{"formula": "Ti2Cd", "sg": "I4/mmm", "xc": "LAK", "average DOS within approximately ±0.2 eV of the Fermi level [states/eV per atom]": 0.486, "mean magnitude of the group velocity on the Fermi surface [10⁵ m/s]": 3.043}
{"formula": "AsAlNSb", "sg": "R3m", "case": "in the InAlNSb lattice", "xc": "r2SCAN+SOC", "average DOS within approximately ±0.2 eV of the Fermi level [states/eV per atom]": 0.425}
{"formula": "LaNi2P2", "sg": "I4/mmm", "xc": "PBE", "average DOS within approximately ±0.2 eV of the Fermi level [states/eV per atom]": 0.393}
{"formula": "NbRu2", "sg": "I4/mmm", "case": "in the MoRu2 lattice", "xc": "PW91", "average DOS within approximately ±0.2 eV of the Fermi level [states/eV per atom]": 0.904, "mean magnitude of the group velocity on the Fermi surface [10⁵ m/s]": 4.115}
{"formula": "omega-phase Ti", "xc": "PBEsol", "average DOS within approximately ±0.2 eV of the Fermi level [states/eV per atom]": 0.962, "mean magnitude of the group velocity on the Fermi surface [10⁵ m/s]": 2.294, "free-carrier plasma energy averaged over all directions [eV]": 3.238, "Drude plasma frequency for light polarized in the basal plane [eV]": 3.222, "ħω_p,c [eV]": 3.271, "orientationally averaged ρλ figure of merit [10⁻¹⁶ Ω m²]": 14.21, "measured": "Ti (P63/mmc): plasma energy 2.52 eV (Drude fit by eye to infrared optical constants)"}
{"formula": "A15 V3Sn", "xc": "LDA (VWN)", "average DOS within approximately ±0.2 eV of the Fermi level [states/eV per atom]": 1.482}
{"formula": "MoSb", "sg": "P-6m2", "xc": "PBE", "average DOS within approximately ±0.2 eV of the Fermi level [states/eV per atom]": 0.513, "mean magnitude of the group velocity on the Fermi surface [10⁵ m/s]": 4.933}
{"formula": "rhombohedral Bi", "xc": "PBEsol", "remark": "doubtful", "average DOS within approximately ±0.2 eV of the Fermi level [states/eV per atom]": 0.066}
{"formula": "hexagonal MgB2", "case": "uniaxial strain ε = -0.5% along [11-20]", "xc": "LDA (VWN)", "average DOS within approximately ±0.2 eV of the Fermi level [states/eV per atom]": 0.233, "mean magnitude of the group velocity on the Fermi surface [10⁵ m/s]": 8.403}
{"formula": "CaF2-type PtGa2", "case": "in the AuGa2 lattice", "xc": "r2SCAN", "average DOS within approximately ±0.2 eV of the Fermi level [states/eV per atom]": 0.408, "mean magnitude of the group velocity on the Fermi surface [10⁵ m/s]": 10.07, "free-carrier plasma energy averaged over all directions [eV]": 7.891, "orientationally averaged ρλ figure of merit [10⁻¹⁶ Ω m²]": 8.681}
{"formula": "TiCu2Ga", "sg": "Fm-3m", "xc": "LDA", "average DOS within approximately ±0.2 eV of the Fermi level [states/eV per atom]": 0.396, "mean magnitude of the group velocity on the Fermi surface [10⁵ m/s]": 5.211, "Hill shear modulus [GPa]": 54.02, "VRH Young's modulus [GPa]": 146.3, "C11 [GPa]": 192.2, "C12 [GPa]": 155.2}
{"formula": "NiCu2", "sg": "Immm", "xc": "PBEsol", "average DOS within approximately ±0.2 eV of the Fermi level [states/eV per atom]": 0.564, "mean magnitude of the group velocity on the Fermi surface [10⁵ m/s]": 4.687, "Hill shear modulus [GPa]": 71.26, "VRH Young's modulus [GPa]": 189.7, "Hill-averaged Poisson ratio": 0.331, "polycrystalline P-wave velocity [km/s]": 5.486}
{"formula": "NiB", "sg": "Cmcm", "case": "(001) plane strained biaxially by +1%", "xc": "rev-vdW-DF2", "average DOS within approximately ±0.2 eV of the Fermi level [states/eV per atom]": 0.303, "mean magnitude of the group velocity on the Fermi surface [10⁵ m/s]": 4.364, "E_strain [meV atom⁻¹]": 2.096, "mean in-plane stress σ∥ (positive = tensile) [GPa]": 4.243}
{"formula": "TiWPtCu", "sg": "P4mm", "xc": "WC", "average DOS within approximately ±0.2 eV of the Fermi level [states/eV per atom]": 1.010, "mean magnitude of the group velocity on the Fermi surface [10⁵ m/s]": 2.153}
{"formula": "Sc2C", "sg": "P-3m1", "case": "on the lattice of Ta2C", "xc": "PBE", "average DOS within approximately ±0.2 eV of the Fermi level [states/eV per atom]": 0.979, "mean magnitude of the group velocity on the Fermi surface [10⁵ m/s]": 1.946}
{"formula": "AuCu3-type YIn3", "sg": "Pm-3m", "xc": "r2SCAN", "average DOS within approximately ±0.2 eV of the Fermi level [states/eV per atom]": 0.420, "mean magnitude of the group velocity on the Fermi surface [10⁵ m/s]": 7.554, "free-carrier plasma energy averaged over all directions [eV]": 6.549, "orientationally averaged ρλ figure of merit [10⁻¹⁶ Ω m²]": 10.92}
{"formula": "hcp Y", "sg": "P63/mmc", "xc": "PBEsol", "remark": "doubtful", "average DOS within approximately ±0.2 eV of the Fermi level [states/eV per atom]": 1.946}
{"formula": "shandite-type Ni3Sn2S2", "case": "uniaxial strain ε = +2.4% along [0001]", "xc": "LDA+SOC", "average DOS within approximately ±0.2 eV of the Fermi level [states/eV per atom]": 0.546}
{"formula": "TaAgCo2", "sg": "P4/mmm", "xc": "PBE", "remark": "doubtful", "average DOS within approximately ±0.2 eV of the Fermi level [states/eV per atom]": 0.172}
{"formula": "L12 TiPt3", "sg": "Pm-3m", "xc": "PBEsol", "remark": "doubtful", "average DOS within approximately ±0.2 eV of the Fermi level [states/eV per atom]": 0.363}
{"formula": "Li2PdGa", "sg": "F-43m", "xc": "LDA", "average DOS within approximately ±0.2 eV of the Fermi level [states/eV per atom]": 0.348, "mean magnitude of the group velocity on the Fermi surface [10⁵ m/s]": 8.770}
{"formula": "LiPt", "sg": "P-6m2", "xc": "PBE", "average DOS within approximately ±0.2 eV of the Fermi level [states/eV per atom]": 0.317, "mean magnitude of the group velocity on the Fermi surface [10⁵ m/s]": 8.567}
{"formula": "Li", "sg": "Im-3m", "case": "(001) plane strained biaxially by -0.8%", "xc": "PBEsol", "average DOS within approximately ±0.2 eV of the Fermi level [states/eV per atom]": 0.481, "mean magnitude of the group velocity on the Fermi surface [10⁵ m/s]": 8.367, "free-carrier plasma energy averaged over all directions [eV]": 6.713, "Drude plasma frequency for light polarized in the basal plane [eV]": 6.721, "ħω_p,c [eV]": 6.698, "orientationally averaged ρλ figure of merit [10⁻¹⁶ Ω m²]": 9.432, "measured": "unstrained Li (Im-3m): plasma energy 6.4 eV (by fitting optical data), plasma energy 6.4 eV (Drude fit to optical data)"}
{"formula": "delta-TiN", "case": "under 10 GPa", "xc": "WC", "average DOS within approximately ±0.2 eV of the Fermi level [states/eV per atom]": 0.389, "mean magnitude of the group velocity on the Fermi surface [10⁵ m/s]": 7.513}
{"formula": "RuAu", "sg": "P-6m2", "xc": "PBEsol", "average DOS within approximately ±0.2 eV of the Fermi level [states/eV per atom]": 1.508, "mean magnitude of the group velocity on the Fermi surface [10⁵ m/s]": 3.265, "Hill shear modulus [GPa]": 63.72, "VRH Young's modulus [GPa]": 175.9, "C11 [GPa]": 351.3, "C12 [GPa]": 227.0}
{"formula": "TaHf2N3", "sg": "P-6m2", "case": "in the TaNb2N3 lattice", "xc": "PBEsol", "average DOS within approximately ±0.2 eV of the Fermi level [states/eV per atom]": 0.514, "free-carrier plasma energy averaged over all directions [eV]": 4.516, "Drude plasma frequency for light polarized in the basal plane [eV]": 4.933, "ħω_p,c [eV]": 3.539, "orientationally averaged ρλ figure of merit [10⁻¹⁶ Ω m²]": 10.08, "ρλ perpendicular to the c-axis [10⁻¹⁶ Ω m²]": 8.065}
{"formula": "Ti2ZrC3", "sg": "I4/mmm", "xc": "LDA", "average DOS within approximately ±0.2 eV of the Fermi level [states/eV per atom]": 0.139}
{"formula": "Zr3TiN4", "sg": "Pm-3m", "xc": "LAK", "average DOS within approximately ±0.2 eV of the Fermi level [states/eV per atom]": 0.389}
{"formula": "α-Ta", "case": "(001) plane strained biaxially by +1%", "xc": "PBE", "average DOS within approximately ±0.2 eV of the Fermi level [states/eV per atom]": 1.369, "mean magnitude of the group velocity on the Fermi surface [10⁵ m/s]": 5.785, "free-carrier plasma energy averaged over all directions [eV]": 8.613, "Drude plasma frequency for light polarized in the basal plane [eV]": 8.523, "ħω_p,c [eV]": 8.790, "orientationally averaged ρλ figure of merit [10⁻¹⁶ Ω m²]": 4.343, "measured": "unstrained Ta (Im-3m): plasma energy 7.2 eV (295 K, Drude fit), plasma energy 6.2 eV"}
{"formula": "CdSnS2", "sg": "P-4m2", "case": "in the CdZnS2 lattice", "xc": "PBEsol", "remark": "doubtful", "average DOS within approximately ±0.2 eV of the Fermi level [states/eV per atom]": 0.302}
{"formula": "TiTa2C3", "sg": "P-3m1", "xc": "rev-vdW-DF2", "average DOS within approximately ±0.2 eV of the Fermi level [states/eV per atom]": 0.304}
{"formula": "fluorite-type LuH2", "sg": "Fm-3m", "xc": "PBE", "average DOS within approximately ±0.2 eV of the Fermi level [states/eV per atom]": 0.193, "mean magnitude of the group velocity on the Fermi surface [10⁵ m/s]": 7.221}